DFT results

Measurements on CsNbB2O6 (Pmn21) find a = 7.527, b = 3.988, c = 9.717 Å (diffraction, on the paper's own axes). LAK predicts that CsNbB2O6 (Pmn21) has a lattice constant a of 7.580 Å, a lattice constant b of 4.040 Å and a lattice constant c of 9.745 Å.